Computed values

Ga2SiSe (I-42d)
functional: r2SCAN+D3(BJ)
volume: 22.8 Å³/atom

SiSn (I213)
functional: rev-vdW-DF2
volume: 24.0 Å³/atom

Nb5Ir (P2/m)
functional: HSE06
volume: 17.0 Å³/atom

Zr2AgAuZn2 (P-6m2), at 7.5 GPa
functional: HISS
volume: 16.8 Å³/atom

TiNi5 (Cmmm), uniaxial strain ∥ [001]: -1%
functional: SOGGA
volume: 10.8 Å³/atom

Ru2GaGe (Fm-3m)
functional: r²SCAN
volume: 13.5 Å³/atom

Tl3BiSe4 (I4/mmm)
functional: r²SCAN
volume: 28.3 Å³/atom

InGaSSe (R3m), (0001) plane strained biaxially by -3%
functional: r2SCAN+D4
volume: 24.4 Å³/atom

InGa4As2Sb3 (Imm2), (001) plane strained biaxially by +2%
functional: r²SCAN
volume: 28.1 Å³/atom

NbCoMo4 (Cmm2), (001) plane strained biaxially by +1.6%
functional: PET-MAD-S 1.6 (machine-learned potential)
volume: 15.4 Å³/atom

zinc-blende AlAs (F-43m), +1.5% biaxial strain in the (001) plane
functional: PET-OMat-S (machine-learned potential)
volume: 23.9 Å³/atom
experimental value: unstrained AlAs (F-43m): volume 22.67 Å³/atom (diffraction)

CsNdO2 (R-3m), at 2 GPa
functional: vdW-DF2
volume: 20.9 Å³/atom
experimental value: CsNdO2 (P63/mmc) at ambient pressure: volume 20.03 Å³/atom (diffraction)